Cs2Hg3I8·H2O (Cm): theory against experiment

Volume: lab: 36.67 Å³/atom (296 K, diffraction) | calculated: r2SCAN+rVV10 36.5 Å³/atom